First-principles data

Crystal	Symmetry	Case	Method	Remark	Result	measured
hexagonal Li₈GeO₆	P6₃cm	uniaxially strained by -1% along [1-100]	DFT (PBEsol)	-	a-axis lattice constant 5.443 Å; length of lattice vector c 10.73 Å; crystallographic density Dx 2.687 g/cm^3; mean nearest-neighbour (NN) spacing 1.878 Å; minimum first-shell coordination distance d_min of Ge 1.758 Å; distance from Ge to its farthest first-shell neighbor 1.803 Å	unstrained Li8GeO6 (P63cm): a = 5.501, c = 10.722 Å (diffraction)
tetragonal LaBiAl₂O₆	P4/nbm	-	RPBE	doubtful: it includes the strain energy of another functional's geometry	E_f -2.5 eV atom⁻¹	-